DFT results

La2Rh3Au (No. 166) by MACE-MPA-0 (machine-learned potential) => mean atomic volume 19.8 Å³/atom
SrCdOTe (No. 186) by SevenNet-l3i5 (machine-learned potential) => mean atomic volume 26.6 Å³/atom
chalcopyrite cadmium germanium phosphide (No. 122), -1% biaxial strain parallel to (110) by GGA-PBEsol => strain energy 1.964 meV per atom, half-trace of the in-plane stress tensor (compression negative) -1.431 GPa
InGa4P2As3 (No. 160), (0001)-plane biaxial strain: +2.4%, cell clamped out of plane by MACE-MPA-0 (machine-learned potential) (remark: without LO-TO splitting) => highest-frequency Γ mode without LO–TO splitting 334 cm⁻¹
L12 Pt3Sn by SCAN => mean atomic volume 15.8 Å³/atom; vs experiment: volume 16.00 Å³/atom (diffraction)
Sn3NO4F3 (No. 146) by HSE06 => computed band gap 2.68 eV
SrAuBi (Cmc21) by vdW-DF-cx => computed band gap 0.00 eV
In2AlPSb2 (Cm), at 2 GPa by HSE06 => lowest ω_opt(Γ) (< 0 if imaginary) 50.64 cm⁻¹
alpha-boron suboxide, under an applied pressure of 4 GPa by PET-MAD-S 1.6 (machine-learned potential) => average κL at 300 K 152.5 W/m·K, lattice thermal conductivity κ⊥ (normal to c) at 300 K 166.5 W/m·K, phonon thermal conductivity along the c-axis at 300 K 124.5 W/m·K, average κL at 300 K (isotopically pure) 174.3 W/m·K
K2TaBiO6 (Fm-3m) by MS1 => E_form -1.91 eV per atom
Ba5SeS3Te (No. 8) by r²SCAN+D4 => average ε∞ 4.678, isotropically averaged refractive index n(λ → ∞) 2.163
Al5P2As2Bi (No. 160) by rVV10 => near-Fermi-level density of states (DOS, window half-width ≈ 0.2 eV) 0.085 states/eV per atom
GaAl3P3Sb (Amm2), on the lattice of GaAl3P3As by r²SCAN+SOC => computed min. direct gap 0.620 eV
Mg6SSe5 (No. 12) by LDA (remark: doubtful) => reciprocal of the direction-averaged inverse hole effective mass 0.367 m₀
Sr2Cd4AlInSi2 (No. 5), under an applied pressure of 1 GPa by OFR2 => near-Fermi-level density of states (DOS, window half-width ≈ 0.2 eV) 0.222 states/eV per atom
Ba2CaF6 (No. 71), with the lattice vectors of Ba2PbF6 by GGA-PBEsol => computed min. direct gap 6.456 eV